Calculations on LaNiGa2 (space group Cmcm) with r2SCAN meta-GGA yield a volumetric mass density of 7.08 g/cm3, an energy above the convex hull of competing phases of 8 meV/atom, a cohesive energy E_c of 4.23 eV atom⁻¹ and a density of states at the Fermi level of 0.76 per eV per atom.

Calculations on orthorhombic SrIBr (space group Pbcm) with r²SCAN+rVV10 (remark: without LO-TO splitting) yield a highest optical phonon frequency at Γ of 159 cm^-1.

With Boltzmann equation in r²SCAN, we obtain for rhombohedral RhF3 (space group R-3c) a BTE-calculated mean phonon thermal conductivity κ_ph at 300 K using the r²SCAN functional of 26.22 W/(m·K).

Calculations on rhombohedral PbCd2I3Cl3 (space group R3) with HSE06 hybrid DFT yield a calculated bandgap of 2.26 eV.

Calculations on cubic BeP2N4 (space group Fd-3m) (temperature: 300, bands: hse06, carriers: electrons, doping: 19) with AMSET (r²SCAN's bands fitted to HSE06's, with spin-orbit coupling) yield a relative contribution of polar optical phonons to electron scattering in the pure crystal at 300 K of 79 %, an electron POP scattering rate at 300 K (undoped crystal) of 2.4 per ps, an electrical conductivity at an electron concentration of 10¹⁹ cm⁻³ and 300 K (AMSET) of 321 S/cm and an AMSET thermopower at n = 10¹⁹ cm⁻³ and T = 300 K of -291 uV/K.

With Boltzmann equation in r²SCAN, we obtain for tetragonal KLaF4 (space group P4/mmm) (temperature: 300) a lattice thermal conductivity (κ_xx + κ_yy + κ_zz)/3 at 300 K in r2SCAN of 4.9 W/(m·K).

With Boltzmann equation in PET-MAD, on a structure that the potential relaxed and DFT didn't, we obtain for orthorhombic Cs2PdSb2 (space group Cmcm) (temperature: 300) an average κ_L at 300 K (MLIP, BTE) of 0.42 W/(m·K), a largest principal value of the lattice thermal conductivity tensor at 300 K (machine learning interatomic potential, phonon BTE) of 0.49 W/(m·K), a smallest principal value of the MLIP-based BTE lattice thermal conductivity tensor at 300 K of 0.34 W/(m·K), a ratio of maximum to minimum directional lattice thermal conductivity at 300 K from the Boltzmann transport equation with a machine learning interatomic potential of 1.47, a direction-averaged LTC in the isotopically pure limit at 300 K (MLP-based phonon BTE) of 0.42 W/(m·K) and a mean relative phonon linewidth at 300 K (BTE, machine-learning potential) of 4.5 %.

With r²SCAN+rVV10, we obtain for tetragonal NaAcS2 (space group I41/amd) a net magnetization of 0.00 μB per atom.

Calculations on monoclinic LaPb2Sn2 (space group C2/m) with r²SCAN+rVV10 yield a net magnetization of 0.00 μB per atom.

With r2SCAN meta-GGA, we obtain for rhombohedral Tl2InCrI6 (space group R-3) a formation energy from the elements of -0.63 eV atom⁻¹.

Calculations on cubic LiEr2Pd6 (space group Fm-3m) with r2SCAN meta-GGA yield a volumetric mass density of 11.06 g/cm3, an energy above the convex hull of competing phases of 66 meV/atom and a density of states at the Fermi level of 0.16 per eV per atom.

With r2SCAN meta-GGA, we obtain for rhombohedral ZnThN2 (space group R-3m) (temperature: 300) a κ_L along the highest-κ direction at 300 K (r2SCAN, BTE) of 24.26 W/(m·K), a smallest principal value of the lattice thermal conductivity tensor at 300 K from the Boltzmann transport equation with r²SCAN of 21.08 W/(m·K), a κ_ph anisotropy ratio (max/min, 300 K, r2SCAN-BTE) of 1.15, an isotropic average of the lattice thermal conductivity tensor at 300 K without isotopic disorder (phonon Boltzmann equation, r2SCAN meta-GGA) of 22.56 W/(m·K), a r2SCAN Boltzmann-equation mean phonon linewidth relative to frequency at 300 K of 1.5 % and an off-diagonal fraction κ_OD/κ_L at 300 K (BTE, r2SCAN) of 1 %.

With r²SCAN+rVV10, we obtain for rhombohedral AlSbI6 (space group R-3) an I EFG V_zz of 49.90 10²¹ V/m², an EFG asymmetry parameter η at I of 0.74 and a highest ν_NQR(¹²⁷I) of 229.3 MHz.

Calculations on vacancy-ordered double perovskite Cs2PdBr6 with HSE06+D3 yield a calculated bandgap of 1.56 eV. When it is measured, the band gap is 1.58 eV (single crystal, diffuse reflectance).

Calculations on orthorhombic TlAgTe (space group Pnma) with DFT (PBEsol) yield a static dielectric constant of 43.3.

Calculations on cubic Li2TlSb (space group Fm-3m) with r²SCAN+rVV10 yield a net magnetization of 0.00 μB per atom.

With r2SCAN meta-GGA, we obtain for monoclinic AgCuSnS3 (space group Cc) a calculated bandgap of 0.00 eV.

Calculations on cubic MgZrRu2 (space group Fm-3m) with r²SCAN+rVV10 yield an energy above the convex hull of competing phases of 115 meV/atom and a density of states at the Fermi level of 0.83 per eV per atom.

Calculations on Mo2ReAlB2 (space group I-4m2) with r2SCAN meta-GGA yield a net magnetization of 0.00 μB per atom.

With r2SCAN meta-GGA, we obtain for orthorhombic Ca6Y2NiGe (space group Amm2) a volumetric mass density of 2.64 g/cm3, an energy above the convex hull of competing phases of 44 meV/atom, a cohesive energy E_c of 3.19 eV atom⁻¹ and a density of states at the Fermi level of 0.52 per eV per atom.

Calculations on rhombohedral CsTa(BO3)2 (space group R3m) with r2SCAN meta-GGA yield a cell volume per atom of 15.8 Å³/atom. As measured, CsTa(BO3)2 (Pmn21) has a volume of 14.41 Å³/atom (diffraction).

Calculations on BiPtBr (space group P4/nmm) with r²SCAN+D4 yield a formation energy from the elements of -0.41 eV atom⁻¹.

With r²SCAN, for the best-conducting or the mean polarisation, we obtain for orthorhombic SrNiZnSi (space group Cmcm) (remark: above a zero of ε1 at 4.12 eV that is too damped to count) a lowest plasmon energy for the most conductive or the average polarisation of 12.90 eV.

Calculations on trigonal BaZnO2 (space group P3121) with r2SCAN meta-GGA yield a maximum eigenvalue of the hole effective-mass tensor of 4.41 m₀, an energy separation to the next band at the valence band maximum of 0.08 eV, a minimum interband spacing to the next-higher band over near-edge electron states of 1.45 eV and a smallest separation ΔE_min to the next band for near-edge hole states of 0.00 eV.